{"compound": "Li₂SiSeO₆", "space_group": "R3", "method": "PBEsol", "bulk modulus [GPa]": 103}
{"compound": "Co₅AlCu", "space_group": "I4mm", "system": "+1.6% biaxial strain in the (001) plane", "method": "r2SCAN", "net moment [μB/atom]": 1.2}
{"compound": "MgGeO₃", "space_group": "P2₁/m", "system": "at 2 GPa", "observed": "MgGeO3 (C2/c) at ambient pressure: volume = 10.88 Å³/atom (293 K, diffraction)", "method": "HSE06+D3", "volume [Å³/atom]": 12}
{"compound": "hexagonal Mn3Ge", "space_group": "P63/mmc", "system": "+0.75% uniaxial strain along [0001]", "observed": "unstrained Mn3Ge (D0_22, I4/mmm): saturation moment per atom = 0.23 μB (298 K, composition Mn3.4Ge)", "method": "LAK", "net moment [μB/atom]": 2.7}
{"compound": "HfFe₄Al₈", "space_group": "I4/mmm", "system": "at 7.5 GPa", "method": "r2SCAN", "remark": "doubtful", "orbital moment of the most magnetic element [μB]": 0.045}
{"compound": "Zr₄Co", "space_group": "Ibam", "method": "r2SCAN", "volume [Å³/atom]": 21}
{"compound": "VRh", "space_group": "Cmmm", "system": "-2% biaxial strain in the (001) plane", "method": "PBEsol", "density of states within about 0.2 eV of the Fermi level [states/eV per atom]": 0.778, "mean Fermi velocity [10⁵ m/s]": 2.693, "energy relative to the unstrained cell [meV/atom]": 16.39, "mean in-plane stress, positive in tension [GPa]": -10.13}
{"compound": "NbW7", "space_group": "P4/mmm", "system": "+3.6% uniaxial strain along [110]", "method": "r²SCAN+SOC", "density of states within about 0.2 eV of the Fermi level [states/eV per atom]": 0.347, "energy relative to the unstrained cell [meV/atom]": 24.80, "uniaxial stress, positive in tension [GPa]": 13.23}
{"compound": "Ti4WCu3", "space_group": "P4/mmm", "system": "-4.5% biaxial strain in the (100) plane", "method": "CHGNet 0.3.0 (machine-learned potential)", "volume [Å³/atom]": 15}
{"compound": "NbZr₂Te₃SSe₂", "space_group": "Cm", "method": "r²SCAN+D3(BJ)", "energy of formation [eV/atom]": -1.1}
{"compound": "K₂HgSiSe₄", "space_group": "I4̄2m", "system": "on the lattice of K2HgGeSe4", "method": "r2SCAN", "calculated smallest direct gap [eV]": 2.239}
{"compound": "tetragonal ZnV₂O₄", "system": "+3% biaxial strain in the (001) plane, other dimensions held", "method": "PBEsol", "calculated band gap [eV]": 0.0}
{"compound": "K₂NiBr₄", "space_group": "I4/mmm", "method": "PBEsol", "density of states within about 0.2 eV of the Fermi level [states/eV per atom]": 0.269, "spin polarisation near the Fermi level [%]": 17.29, "largest spin moment on one atom [μB]": 0.372}
{"compound": "ordered Ba₃Hf₀.₅Ti₁.₅O₇", "space_group": "Amm2", "system": "on the lattice of Ba6HfZr3O14", "method": "HSE06", "calculated band gap [eV]": 3.2}
{"compound": "USi₃", "space_group": "Pm3̄m", "observed": "volume = 16.36 Å³/atom (diffraction)", "method": "MACE-MPA-0 (machine-learned potential)", "volume [Å³/atom]": 16}
{"compound": "Ta3MoCo2Cu2", "space_group": "P4mm", "method": "r2SCAN", "volume [Å³/atom]": 14}
{"compound": "MnCo4Ga3", "space_group": "Pmmm", "system": "+2.4% biaxial strain in the (100) plane, other dimensions held", "method": "r2SCAN", "remark": "doubtful", "density of states within about 0.2 eV of the Fermi level [states/eV per atom]": 0.415, "spin polarisation near the Fermi level [%]": 44.64, "largest spin moment on one atom [μB]": 3.405}
{"compound": "Cd₂ZnSSe₂", "space_group": "Cmc2₁", "system": "+1.2% uniaxial strain along [100]", "method": "PBEsol", "hole mass (harmonic mean over directions) [m_e]": 0.236, "energy relative to the unstrained cell [meV/atom]": 0.534, "uniaxial stress, positive in tension [GPa]": 0.653}
{"compound": "C₂₄H₁₈N₆", "space_group": "P1̄", "system": "at 1 GPa", "observed": "C24H18N6 (P-1) at ambient pressure: volume = 10.20 Å³/atom (298 K, diffraction)", "method": "HSE06+D3", "volume [Å³/atom]": 9}
{"compound": "LuPo", "space_group": "P6₃/mmc", "method": "WC", "remark": "without LO-TO splitting", "top optical phonon [cm-1]": 128}
{"compound": "Ta₂RuAl₃", "space_group": "P6₃/mmc", "method": "mBEEF", "volume [Å³/atom]": 15}
{"compound": "C₈H₈O₂Te₂", "space_group": "P1̄", "method": "mTASK", "calculated smallest direct gap [eV]": 1.166}
{"compound": "Se", "space_group": "P21", "observed": "Se (trigonal, P3121): hole mass = 1.4 m_e (density-of-states)", "method": "TASK", "remark": "doubtful", "hole mass (harmonic mean over directions) [m_e]": 0.535}
{"compound": "Zr3Mo5", "space_group": "Im-3m", "method": "PBEsol", "energy of formation [eV/atom]": 0.0}